DFT results

| Crystal | Space group | System | Theory | Remark | Average volume per atom [A^3/atom] | measured |
|---|---|---|---|---|---|---|
| ruthenium nickel silicide Ru3NiSi8 | Cmmm, #65 | at 5 gigapascals | optB88-vdW | - | 14.4 | - |
| cobalt nickel silicide CoNi2Si6 | P-3m1, #164 | under biaxial strain of -4.5% in the (0001) plane | GFN1-xTB (tight binding) | doubtful: it relaxed to a cell whose proportions differ from the given one's by over 8% | 15.6 | - |
| CoPtSi4 | I41/amd | - | MACE-MPA-0 (machine-learned potential) | - | 14.6 | - |
| Co2OF2 | C2/m, #12 | - | rev-vdW-DF2 | - | 14.2 | - |
| Co3Pd2Ni2 | R3m | +0.8% biaxial strain in the (0001) plane | GGA-PBE | - | 12.5 | - |
| ZrPCl | P3m1, #156 | - | PBE+D3(BJ) | - | 22.8 | - |
| GaAlP2 | R3m | - | GGA-PBEsol | - | 20.6 | - |
| NbTaScYO8 | P2, #3 | -3.6% uniaxial strain parallel to [001] | r2SCAN meta-GGA | - | 12.0 | - |
| ZnCd3Te2Se2 | Pm, #6 | under biaxial strain of -0.75% in the (001) plane | PBE+D4 | - | 30.0 | - |
| BiSnSbSe4 | R3m, #160 | - | DFT-LDA | - | 26.8 | - |
| ordered Mg0.5Hg0.5Se | P3m1, #156 | - | vdW-DF-cx | - | 28.7 | - |
| Ag12Sn3Sb | Pmm2 | - | MACE-MPA-0 (machine-learned potential) | - | 19.6 | - |
| kawazulite (Bi2SeTe2) | - | - | DFT-LDA | - | 30.5 | - |
| cesium iron sulfide CsFeS2 | Immm, #71 | +1.5% uniaxial strain parallel to [010] | MACE-MPA-0 (machine-learned potential) | - | 27.2 | unstrained CsFeS2 (Immm): volume = 28.79 Å³/atom (diffraction) |
| manganese palladium copper germanide MnPdCuGe | I4_1/amd, #141 | - | GGA-PBE | - | 14.4 | - |
| Li2TeO3 | Cc, #9 | - | PET-OMat-S (machine-learned potential) | - | 13.0 | Li2TeO3 (C2/m): volume = 27.53 Å³/atom (diffraction) |
| AuAg2In2 | Aea2 | at 2 GPa | PET-OMAD-S (machine-learned potential) | - | 20.1 | - |
| AlCu | P-1 | -2% uniaxial strain along [001] | GGA-PBE | - | 14.0 | unstrained AlCu (C2/m): volume = 14.03 Å³/atom (diffraction) |
| ordered Mg0.5Zn0.5O | P3m1, #156 | - | SevenNet-l3i5+D3(BJ) (machine-learned potential) | - | 12.0 | - |
| HfZr | P-6m2 | at 3 GPa | GGA-PBEsol | - | 21.5 | - |
| SnGe | P-6m2 | +1% biaxial strain in the (11-20) plane | GFN1-xTB (tight binding) | - | 28.6 | - |
| alpha-PbMgNa2 | - | - | MACE-MPA-0 (machine-learned potential) | - | 29.1 | volume = 28.75 Å³/atom (293 K, diffraction) |
| GeBi4Te7 | P-3m1 | - | rev-vdW-DF2 | - | 33.3 | - |
| Al4Cl7 | R-3m | at 4 GPa | GGA-PBEsol | - | 21.8 | - |
| rock-salt ScN | Fm-3m | - | GGA-PBEsol | - | 11.1 | volume = 10.94 Å³/atom (diffraction) |
| ordered ZnSe0.5Te0.5 | R3m, #160 | +2% uniaxial strain parallel to [0001] | RPBE | - | 29.1 | - |
| AlB2-type MgB2 | P6/mmm | at 9 GPa | PET-OMAD-S (machine-learned potential) | - | 8.9 | MgB2 (P6/mmm) at ambient pressure: volume = 9.68 Å³/atom (diffraction) |
| GeC7 | P-43m, #215 | - | GGA-PBEsol | - | 7.1 | - |
| zirconium copper silicide ZrCuSi2 | P4/nmm, #129 | under biaxial strain of -3% in the (001) plane | PET-MAD-S 1.6 (machine-learned potential) | - | 15.0 | - |
| tin silicide SnSi2 | I4/mmm, #139 | - | GGA-PBEsol | - | 18.8 | - |
| intermetallic ErAuAl | F-43m, #216 | - | GGA-PBE | - | 24.2 | - |
| 8H-SiC | - | under biaxial strain of +1.5% in the (10-10) plane | GFN1-xTB (tight binding) | - | 11.5 | unstrained SiC (8-layer polytype, P63mc): volume = 10.34 Å³/atom (diffraction) |